DFT results

DFT-PBEsol gives Pt$_{2}$GeSi in Pmn2$_{1}$ a density of 13.09 g/cm³, a mean NN distance of 2.460 Å, a unit cell dimension a of 3.639 Å, a b of 5.708 Å, a c lattice constant of 5.994 Å and a mean distance between the platinum site and the 10 closest atoms of 2.704 Å.
DFT-PBE predicts that Cu$_{3}$AgBr$_{4}$ in P-43m (biaxial ε$_{∥}$ = -2%, (001) plane) has a density of 5.084 g/cm³, a mean NN distance of 2.518 Å, a shortest center-to-vertex distance in the Ag coordination polyhedron of 2.697 Å, a d$_{max}$ from Ag to its first coordination shell of 2.697 Å and a perpendicular strain ε$_{⊥}$ along the (001) normal of 3.075 %.
DFT-PBE gives yttrium hexaboride in Pm-3m a density of 3.720 g/cm³, a mean NN distance of 1.826 Å, a unit cell dimension a of 4.094 Å and a mean distance between the yttrium site and the 24 closest atoms of 3.007 Å. Measurements on it find a density of 3.72 g/cm³ (cubic) and a = 4.104 Å.
DFT-PBE gives KCuIn in F-43m a density of 3.982 g/cm³, a mean NN distance of 3.088 Å, a unit cell dimension a of 7.132 Å and a mean distance between the copper site and the 8 closest atoms of 3.088 Å.
DFT-PBEsol predicts that NbVN2 in Ama2 has a density of 7.557 g/cm³, a mean NN distance of 2.101 Å, a unit cell dimension a of 5.322 Å, a b of 9.933 Å and a c lattice constant of 5.716 Å.
DFT-r2SCAN predicts that GeSSe in C2 has a density of 4.768 g/cm³, a mean NN distance of 2.464 Å, a unit cell dimension a of 12.21 Å, a b of 7.119 Å, a c lattice constant of 7.126 Å and a conventional unit cell angle β of 124.3 deg. Experiment gives GeSSe (α) a density of 4 g/cm³.
DFT-PBEsol predicts that Li$_{2}$SbNbO$_{6}$ in R-3 has a density of 5.125 g/cm³, a mean NN distance of 1.972 Å, a unit cell dimension a of 5.150 Å, a c lattice constant of 13.73 Å and a mean distance between the antimony site and the 6 closest atoms of 1.988 Å.
DFT-PBEsol predicts that Sc$_{5}$In$_{2}$N$_{7}$ in Immm (Immm ordering, 43% unlike pairs) has a density of 5.645 g/cm³, a mean NN distance of 2.235 Å, a unit cell dimension a of 3.205 Å, a b of 4.538 Å and a c lattice constant of 22.35 Å.
r2SCAN+D3(BJ) predicts that tin disulfide in I-42d has a density of 3.736 g/cm³, a mean NN distance of 2.405 Å, a unit cell dimension a of 5.622 Å, a c lattice constant of 10.28 Å and a shortest distance between tin and a neighbouring atom of 2.405 Å. Experiment gives SnS2 (α) a density of 4.5 g/cm³.
DFT-PBEsol gives NaBi3 in Pm-3m a density of 9.256 g/cm³, a mean NN distance of 3.454 Å, a unit cell dimension a of 4.885 Å and a mean distance between the bismuth site and the 12 closest atoms of 3.454 Å.
PBE+D3(BJ) gives CdSn$_{5}$O$_{6}$ in P4mm a density of 6.300 g/cm³, a mean NN distance of 2.232 Å, a unit cell dimension a of 3.889 Å, a c lattice constant of 13.98 Å and a mean distance between the cadmium site and the 4 closest atoms of 2.203 Å.
DFT-PBE predicts that SiGe$_{7}$ in P-43m (biaxial ε$_{∥}$ = -1.5%, (001) plane) has a density of 4.870 g/cm³, a mean NN distance of 2.442 Å, a shortest center-to-vertex distance in the Ge coordination polyhedron of 2.426 Å and a d$_{max}$ from Ge to its first coordination shell of 2.470 Å.
DFT-PBEsol predicts that perovskite potassium zinc fluoride (uniaxial [001] strain of +2%) has a density of 3.975 g/cm³, a mean NN distance of 2.196 Å, a shortest center-to-vertex distance in the F coordination polyhedron of 2.018 Å, a d$_{max}$ from F to its first coordination shell of 2.070 Å and an average lateral strain of -0.522 %. As measured, unstrained KZnF3 (cubic perovskite, Pm-3m) has a density of 4.024 g/cm³ (295 K, X-ray density).
DFT-PBEsol predicts that Hf$_{3}$TiGe$_{4}$ in Cmmm has a density of 9.685 g/cm³, a mean NN distance of 2.630 Å, a unit cell dimension a of 7.504 Å, a b of 10.62 Å, a c lattice constant of 3.761 Å and a mean distance between the germanium site and the 6 closest atoms of 2.656 Å.
DFT-PBE gives ScInAlN3 in Cm (Cm order with 29% unlike pairs) a density of 4.702 g/cm³, a mean NN distance of 1.985 Å, a unit cell dimension a of 5.928 Å, a b of 10.31 Å, a c lattice constant of 10.57 Å and a conventional unit cell angle β of 90.19 deg.
DFT-PBEsol gives HfSi4C5 in I-4 a density of 5.164 g/cm³, a mean NN distance of 1.915 Å, a unit cell dimension a of 7.066 Å, a c lattice constant of 4.520 Å and a mean distance between the hafnium site and the 4 closest atoms of 2.138 Å.
r2SCAN+rVV10 gives Sn2BiTaO6 in Pmm2 a density of 7.494 g/cm³, a mean NN distance of 2.052 Å, a unit cell dimension a of 3.844 Å, a b of 7.930 Å, a c lattice constant of 5.257 Å and a mean distance between the tin site and the 6 closest atoms of 2.508 Å.
DFT-r2SCAN gives C15 ZrV2 in Fd-3m a density of 6.498 g/cm³, a mean NN distance of 2.743 Å, a unit cell dimension a of 7.336 Å and a mean distance between the zirconium site and the 16 closest atoms of 3.075 Å. Measurements on it find a density of 6.4 g/cm³ and a = 7.439 Å (diffraction).
DFT-PBEsol gives CoPt2NiSi4 in Pm a density of 9.709 g/cm³, a mean NN distance of 2.330 Å, a unit cell dimension a of 5.293 Å, a b of 3.452 Å, a c lattice constant of 5.805 Å and a conventional unit cell angle β of 90.12 deg.
PBE+D3(BJ) gives PtNiS$_{2}$ in R3m a density of 8.359 g/cm³, a mean NN distance of 2.237 Å, a unit cell dimension a of 3.476 Å, a c lattice constant of 18.11 Å and a mean distance between the sulfur site and the 3 closest atoms of 2.237 Å.
DFT-PBEsol predicts that zinc-blende GaAs in F-43m has a density of 5.296 g/cm³, a mean NN distance of 2.451 Å, a unit cell dimension a of 5.661 Å and a mean distance between the arsenic site and the 4 closest atoms of 2.451 Å. As measured, GaAs (F-43m) has a density of 5.32 g/cm³ (semi-insulating) and a = 5.654 Å (zinc blende, 300 K).
DFT-PBE predicts that Mo4GaTe8 in F-43m (+1% biaxial strain in the (001) plane) has a density of 7.308 g/cm³, a mean NN distance of 2.651 Å, a shortest center-to-vertex distance in the Mo coordination polyhedron of 2.647 Å, a d$_{max}$ from Mo to its first coordination shell of 3.078 Å and a perpendicular strain ε$_{⊥}$ along the (001) normal of -0.758 %.
DFT-PBE gives GaAlNSb in P3m1 a density of 5.312 g/cm³, a mean NN distance of 2.276 Å, a unit cell dimension a of 3.165 Å, a c lattice constant of 16.76 Å and a mean distance between the nitrogen site and the 4 closest atoms of 1.935 Å.
PBE+D3(BJ) gives NaH$_{2}$N in P4$_{2}$/ncm a density of 1.759 g/cm³, a mean NN distance of 1.388 Å, a unit cell dimension a of 4.311 Å, a c lattice constant of 7.928 Å and a mean distance between the sodium site and the 8 closest atoms of 2.467 Å. In experiments on NaH2N (Fddd), the density is 1.37 g/cm³.
rVV10 gives GeBi$_{2}$S$_{2}$Te$_{2}$ in R3m a density of 6.554 g/cm³, a mean NN distance of 2.901 Å, a unit cell dimension a of 4.220 Å, a c lattice constant of 39.91 Å and a mean distance between the bismuth site and the 6 closest atoms of 3.122 Å.
DFT-PBEsol predicts that CaAl$_{2}$Si$_{2}$ in P4mm has a density of 2.134 g/cm³, a mean NN distance of 2.615 Å, a unit cell dimension a of 4.058 Å, a c lattice constant of 7.098 Å and a mean distance between the aluminum site and the 10 closest atoms of 2.841 Å.
DFT-PBEsol predicts that InScO$_{3}$ in R3m has a density of 5.393 g/cm³, a mean NN distance of 2.081 Å, a unit cell dimension a of 3.424 Å, a c lattice constant of 18.90 Å and a mean distance between the scandium site and the 5 closest atoms of 2.033 Å.
DFT-PBEsol predicts that FeNi in R-3m has a density of 8.846 g/cm³, a mean NN distance of 2.470 Å, a unit cell dimension a of 2.470 Å, a c lattice constant of 12.21 Å and a mean distance between the iron site and the 12 closest atoms of 2.477 Å. In the lab, FeNi (tetrataenite, P4/mmm) shows a density of 8.28 g/cm³.
PBE+D3(BJ) gives WReS$_{2}$Te$_{2}$ in P-6m2 a density of 9.619 g/cm³, a mean NN distance of 2.566 Å, a unit cell dimension a of 3.236 Å, a c lattice constant of 13.12 Å and a mean distance between the tungsten site and the 6 closest atoms of 2.428 Å.
DFT-PBEsol gives BiIn2GaO6 in R3 a density of 7.968 g/cm³, a mean NN distance of 2.076 Å, a unit cell dimension a of 5.515 Å, a c lattice constant of 14.35 Å and a mean distance between the bismuth site and the 6 closest atoms of 2.369 Å.
PBE+D3(BJ) gives BiAuH$_{2}$F$_{2}$ in R3m (remark: doubtful) a density of 8.092 g/cm³ and a mean NN distance of 2.134 Å.
PBE+D3(BJ) predicts that TaMoS$_{2}$Te$_{2}$ in P-6m2 has a density of 7.819 g/cm³, a mean NN distance of 2.596 Å, a unit cell dimension a of 3.369 Å, a c lattice constant of 12.88 Å and a mean distance between the molybdenum site and the 6 closest atoms of 2.708 Å.